crystal & symmetry & case & functional & remark & result & experimental value \\
\hline
1T-HfSe$_{2}$ & P$\bar{3}$m1 & +1.2% shear strain between [1-100] and [11-20] & LDA & - & strain energy E$_{s}$ 0.530 meV/atom; shearing stress 0.596 GPa & - \\
TiPt$_{2}$In & P4/mmm & on the lattice of ScPt2In & PBEsol & - & density of states N(E) averaged over approximately E$_{F}$ ± 0.2 eV 0.702 states/eV per atom; average v$_{F}$ 3.373 10⁵ m/s; unscreened plasma energy averaged over polarisation directions 3.928 eV; Drude plasma frequency for light polarized in the basal plane 4.082 eV; ħω_p,c 3.600 eV; orientationally averaged ρλ figure of merit 13.66 10⁻¹⁶ Ω m² & - \\
Mg$_{4}$ZnO$_{5}$ & I4/m & +1% biaxial strain in the (100) plane & r²SCAN & - & unit cell dimension c 4.251 Å; density ρ 4.255 g/cm^3; mean nearest-neighbour (NN) spacing 2.088 Å; distance from zinc to the closest atom in its first coordination shell 2.124 Å; d$_{max}$ from Zn to its first coordination shell 2.163 Å; lattice strain perpendicular to the (100) planes -0.648 % & - \\
Ga$_{4}$Al$_{2}$N$_{4}$SbP & Cm & +3% biaxial strain in the (100) plane, other dimensions held & PBEsol & - & density of states N(E) averaged over approximately E$_{F}$ ± 0.4 eV 0.160 states/eV per atom; strain energy E$_{s}$ 24.21 meV/atom; mean in-plane stress σ$_{∥}$ (positive = tensile) 8.350 GPa & - \\
BeMg3SeTeS2 & No. 8 & uniaxial [010] strain of -1.6% & PBEsol & - & volume 23.3 A^3/atom & - \\
Cs$_{2}$Hg$_{2}$Br$_{2}$I$_{3}$Cl & Pm & - & r²SCAN & - & ⟨ε$_{∞}$⟩ 3.323; directionally averaged long-wavelength refractive index 1.823 & - \\
ScLaO$_{3}$ & C2/c & - & r²SCAN & - & speed of sound (shear waves, polycrystal) 3.736 km/s; θ$_{D}$ from elastic constants 523.0 K & - \\
Ba$_{2}$In$_{2}$O$_{5}$ & Ima2 & -1.2% uniaxial strain along [100] & HSE06 & - & computed lowest direct bandgap 2.241 eV & Ba2In2O5 (Ima2): optical gap 2.94 eV (at an unstated temperature, by diffuse reflectance spectroscopy, on a polycrystal) \\
GaSb & R$\bar{3}$m & -2% uniaxial strain along [0001] & r²SCAN & - & a-axis length 4.362 Å; unit cell dimension c 20.92 Å; density ρ 5.534 g/cm^3; mean nearest-neighbour (NN) spacing 2.550 Å; distance from gallium to the closest atom in its first coordination shell 2.437 Å; d$_{max}$ from Ga to its first coordination shell 2.663 Å & unstrained GaSb (cubic, F-43m): density 5.61 g/cm³ \\
Hf$_{6}$Ga$_{2}$C & P4/mmm & on the lattice of Ti6Ga2C & PBEsol & without LO-TO splitting & highest Γ-point phonon frequency 850 1/cm & - \\
RbScGeCl6 & P312, trigonal & -2.25% biaxial strain parallel to (10-10), zero out-of-plane strain & evGW0@r2SCAN & - & computed E$_{g}$ 6.31 eV & - \\
K$_{2}$NaLiSSe & Pmm2 & - & HSE06 & - & computed lowest direct bandgap 3.508 eV & - \\